When a nanosheet of ferrous chloride (R-3m, No. 166) (2L) is calculated with GGA-PBEsol, the work function is 5.1 eV.

We ran RPBE on gallium replacing silicon (site 2 of 2) in GeSi5N8 (I-4, No. 82) (site fraction 1/10) (remark: doubtful: it includes the strain energy of another functional's geometry) and found that its substitutional energy is 2.9 eV.

We ran MACE-MPA-0 (machine-learned potential) on HfTa7C5 (R3m, No. 160) and found that its VRH shear modulus G is 101.6 GPa, its Young's modulus E in the Hill approximation is 269.4 GPa, its highest phonon frequency at q = 0 for the cell used in the calculation is 665.3 1/cm and its ΔH_mix relative to Hf8C5 (R-3m) and Ta8C5 (R-3m) is -4.602 meV atom⁻¹.

When a (100) film of MgSn (about 11 Å thick (on the ordered crystal's own axes), with Ag for the outermost Mg) is calculated with PBE+SOC (remark: doubtful), the D(E) averaged from about 0.2 eV below to about 0.2 eV above E_F is 0.365 states/eV per atom.

We ran GGA-PBEsol on lanthanum zirconate (Fd-3m, No. 227) and found that its volume is 14 Å³/atom. Measurements on La2Zr2O7 (Fd-3m) find a volume of 14.26 Å³/atom (diffraction).

We ran PBE+D3(BJ) on P substituting for Se (site 2 of 4) in NbW3S4Se4 (P3m1) (25% P) and found that its unit-cell edge length a is 3.223 Å, its unit cell dimension c is 24.77 Å, its avg. dopant–NN distance (3 neighbors) is 2.450 Å and its change in average atomic volume is -1.645 %.

When the neutral tungsten vacancy (next to 1 Mo, 1 Nb, 3 Ta and 9 W) in TaNbW5Mo (R3m, No. 160) (32 atoms per supercell) is calculated with GGA-PBEsol, the D(E) averaged from about 0.4 eV below to about 0.4 eV above E_F is 0.555 states/eV per atom.

We ran LDA on an α-cristobalite silica(001) slab (t_film = 6.9 Å) and found that its ionization potential (IP) is 8.2 eV. In experiments on SiO2 (amorphous), the ionisation energy is 9.4 eV.

When an In2AlSb2As(11-20) slab (P3m1, No. 156) (t_film = 4.4 Å) is calculated with GGA-PBEsol, the E_vac − E_CBM is 3.7 eV.

We ran GGA-PBE on InAlO3 (R32, No. 155) and found that its unit-cell edge length a is 5.240 Å and its unit cell dimension c is 13.76 Å.

We ran r²SCAN+rVV10 on a nanosheet of WSSe (Cm, No. 8) (layer number N = 1) and found that its E_vac − E_CBM is 3.7 eV.

We ran GGA-PBE on the neutral selenium vacancy in a sheet of tantalum diselenide (36 atoms per supercell) and found that its D(E) averaged from about 0.4 eV below to about 0.4 eV above E_F is 0.337 states/eV per atom.

We ran GGA-PBEsol on a HfWN2(11-20) slab (P-6m2, No. 187) (t_film = 5.8 Å) and found that its average distance from each atom to its closest neighbor is 2.079 Å, its film thickness measured between the outermost atomic centers is 4.503 Å and its min. internuclear distance is 1.994 Å.

We ran RPBE on indium replacing tin (6-fold site) in tin nitride (I4_1/amd, No. 141) (site fraction 1/12) and found that its total spin magnetic moment of the cell is 0.938 μB and its maximum local spin moment is 0.112 μB.

We ran WC on the (10-11) surface of rhombohedral Sb (R-3m) (10.8 Å film) (remark: doubtful) and found that its D(E) averaged from about 0.2 eV below to about 0.2 eV above E_F is 0.155 states/eV per atom.

When Ta2TiVSi8 (Cm, No. 8) is calculated with GGA-PBEsol, the E_f is -0.4 eV/atom.

We ran GGA-PBEsol on a B20 cobalt monogermanide(001) slab (P2_13, No. 198) (t_film = 4.6 Å) (remark: doubtful: it includes the strain energy of another functional's geometry) and found that its surface energy per unit area is 1.6 J m-2.

When Ti3Cr2N5 (C2/m, No. 12) is calculated with GGA-PBEsol, the D(E) averaged from about 0.2 eV below to about 0.2 eV above E_F is 0.314 states/eV per atom, the near-E_F spin polarization is -44.72 % and the maximum local spin moment is 1.781 μB.

When FeCoNi (I4mm, No. 107) is calculated with GGA-PBEsol, the bulk modulus B_0 is 210 GPa. Experiment gives FeCoNi (alloy, Fm-3m) a bulk modulus of 177 GPa (from single-crystal sound velocities).

When a bcc iron(001) slab (Im-3m, No. 229) (t_film = 12.6 Å) is calculated with GGA-PBE, the work function is 3.6 eV. As measured, the (001) surface of Fe (Im-3m) has a work function of 4.4 eV ((001) face, approximate value).

When a nanosheet of Sc2Ge2S5 (P-3m1, No. 164) (2L) is calculated with rev-vdW-DF2, the E_vac − E_CBM is 5.2 eV.

When a w-boron nitride(11-20) slab (t_film = 5.1 Å) is calculated with HSE06@PBE, the theoretical minimum direct band gap is 5.434 eV. Experimentally, BN (hexagonal (h-BN), P63/mmc) has a smallest direct gap of 6.45 eV (film, doped, 300 K, photocurrent excitation spectroscopy).

When a (11-20)-oriented film of bismuth (≈9 Å thick, Bi → Ge substitution at the outermost Bi sites) is calculated with PBE+SOC, the work function is 4.2 eV.

When Co substituting for Cu in sulvanite-type Cu3TaS4 (P-43m) (1 in 12) is calculated with GGA-PBEsol, the total spin magnetic moment of the cell is 2 μB and the maximum local spin moment is 1.511 μB.

We ran SevenNet-l3i5 (machine-learned potential) on NiAsSe (P2_13, No. 198) and found that its E_f is -0.3 eV/atom.

We ran r²SCAN on a neutral titanium-on-sulfur antisite in titanium monosulfide (P-6m2, No. 187) (36-atom simulation cell, Ti-rich chemical potentials) and found that its E_form is 3.1 eV.

We ran r²SCAN on V substituting for Ru in Sr2RuSnO6 (I4/m) (1 in 4) and found that its D(E) averaged from about 0.4 eV below to about 0.4 eV above E_F is 0.208 states/eV per atom, its near-E_F spin polarization is -61.15 %, its total spin magnetic moment of the cell is 6.797 μB and its maximum local spin moment is 1.137 μB.

We ran SevenNet-0 (machine-learned potential) on YSc2N3 (Immm, No. 71) and found that its VRH shear modulus G is 105.1 GPa, its Young's modulus E in the Hill approximation is 268.1 GPa, its ν_VRH is 0.276, its v_L (polycrystal) is 8.380 km s⁻¹, its polycrystalline transverse sound velocity is 4.662 km s⁻¹ and its Debye temperature (elastic) is 663.5 K.

We ran r²SCAN+rVV10 on indium replacing tin in dolomite-type SrB2SnO6 (R-3, No. 148) (site fraction 1/4) and found that its total spin magnetic moment of the cell is 1 μB and its maximum local spin moment is 0.061 μB.

When an In2GaP3(100) slab (I-4m2, No. 119) (t_film = 6.1 Å) is calculated with GGA-PBE, the average distance from each atom to its closest neighbor is 2.479 Å, the film thickness measured between the outermost atomic centers is 4.663 Å and the min. internuclear distance is 2.387 Å.

When a tantalum pentoxide(010) slab (Cmmm, No. 65) (t_film = 13.0 Å) is calculated with GGA-PBEsol, the average distance from each atom to its closest neighbor is 1.930 Å, the film thickness measured between the outermost atomic centers is 11.02 Å and the min. internuclear distance is 1.881 Å.

We ran PET-OMat-S (machine-learned potential) on the neutral potassium vacancy in potassium hexafluorobismuthate (Ia-3, No. 206) (32-atom cell, μ_i = μ_i(pure element)) and found that its E_form is 7.2 eV.